First-principles data

Formula  Symmetry  System  measured  Theory  Remark  Top optical phonon [cm⁻¹]
orthorhombic ordered CdS0.2Se0.6Te0.2  Imm2, #44  -  -  r²SCAN  without LO-TO splitting  253
orthorhombic Ca2CuO3  Immm, #71  uniaxial [100] strain of -3%  unstrained Ca2CuO3 (Immm): highest zone-centre phonon = 670 cm⁻¹ (powder, FTIR transmission)  r²SCAN  without LO-TO splitting  650
tetragonal BaFGeSc  P4/nmm, #129  -  -  r2SCAN+D3(BJ)  without LO-TO splitting  257
tetragonal CuGeP2  I-42d, #122  -  -  r²SCAN  without LO-TO splitting  363
wurtzite CdS  P6_3mc, #186  [0001] axis strained by +2%, remaining dimensions unchanged  CdS (F-43m): highest zone-centre phonon = 246 cm⁻¹ (film, 4.1 nm, 100 K, in situ resonant Raman)  PBEsol  without LO-TO splitting  286
monoclinic ordered GeS0.5Se0.25Te0.25  Cm, #8  under 1.5 GPa pressure  -  MACE-MPA-0 (machine-learned potential)  without LO-TO splitting  240
hexagonal Fe3Ge2Sn  P6/mmm, #191  uniaxial [11-20] strain of -1.5%  -  SevenNet-l3i5 (machine-learned potential)  without LO-TO splitting  279
monoclinic ordered Sn0.875Ge0.125AsSe  P2, #3  under 1 GPa pressure  -  r2SCAN+D3(BJ)  without LO-TO splitting  290
rhombohedral Cl3NaZn  R-3, #148  lattice parameters set to NaMnCl3 values  -  HSE06  without LO-TO splitting  243
orthorhombic Cu2HfRb2S4  C222, #21  -  -  PET-MAD-S 1.6 (machine-learned potential)  without LO-TO splitting  388
cubic AgLa2Mg  Fm-3m, #225  -  -  HSE06  without LO-TO splitting  197
monoclinic Ba3O6Rh  C2/m, #12  -  -  MACE-MPA-0 (machine-learned potential)  not the ground state; without LO-TO splitting  580
tetragonal HfHgPd  P4/nmm, #129  -  -  r²SCAN  without LO-TO splitting  170
orthorhombic NScZr2  Cmmm, #65  -  -  PBEsol  without LO-TO splitting  595
hexagonal Ir3Ti  P6_3/mmc, #194  -  -  PBEsol  without LO-TO splitting  236
CdI2-type NiO2  -  -  -  LDA+U  doubtful: it relaxed to a cell whose proportions differ from the given one's by over 8%; without LO-TO splitting  694